Calculated properties

NbW₃CN₃ [#8] / r2SCAN / DOS near E_F (about ±0.4 eV) 0.356 states/eV per atom
intermetallic Cd₄Au₄In₃Sn [#215] / PBEsol / formation energy per atom -0.21 eV per atom
AgInSn2 [P4/mmm], (110) surface, 7.0 Å film / MS-B86bl / DOS near E_F (about ±0.2 eV) 0.357 states/eV per atom
Zr3As2 [Pnma], (100) surface, 10.5 Å film / HSE06 (remark: doubtful: it includes the strain energy of another functional's geometry) / surface energy 1.62 J m-2
PdNi4S8 [F-43m], (001) surface, 9.4 Å film / PBEsol / computed bandgap 0.00 eV
intermetallic TiVRu [#107], hafnium substitutional on titanium, 1 in 9 / r2SCAN / energy of substitution 0.51 eV
intermetallic Ca₂La₂Ru [#10], iridium substitutional on ruthenium, 1 in 6 / SevenNet-0 (machine-learned potential) / energy of substitution -0.83 eV
In2GaP3 [R3], neutral P-on-Ga antisite (site 2 of 2), 24-atom cell / r2SCAN / mean outward NN displacement Δr around the defect 0.052 Å / largest host-atom relaxation distance 0.059 Å
strontium gold copper silicide SrAuCuSi₂ [#119] / LDA / DOS near E_F (about ±0.4 eV) 0.318 states/eV per atom
strontium indium aluminum telluride SrInAlTe₄, (100)-oriented film, about 12 Å thick (on the ordered crystal's own axes) / optB88-vdW / EA 4.45 eV
zinc aluminate spinel [#227], gold substitutional on aluminum, 1 in 16 / PBEsol+SOC / total magnetic moment per cell 1.965 Bohr magnetons / highest spin moment of any atom 0.831 Bohr magnetons / largest single-atom μ_orb (magnitude) 0.225 Bohr magnetons
ScMnSi, (100) film, about 8 Å thick (on the ordered crystal's own axes), with V for the outermost Mn / r2SCAN / computed bandgap 0.00 eV
intermetallic ScIrGa [#62] / PBEsol / formation energy per atom -0.85 eV per atom
Pt3Cu2Al10 [C2/m], neutral Al vacancy (site 2 of 5), 45-atom cell, from the pure elements / HSE06 (remark: doubtful: it includes the strain energy of another functional's geometry) / formation energy 2.28 eV
barium ruthenium vanadium oxide BaRuV₂O₈ [#164], (101̄0) slab, 9.5 Å film / r2SCAN+D3(BJ)-ATM (remark: doubtful: it includes the strain energy of another functional's geometry) / surface energy 1.45 J m-2
orthorhombic calcium zirconium oxide / r2SCAN / volume per atom 12.9 A^3/atom [experiment: volume = 12.87 Å³/atom (diffraction)]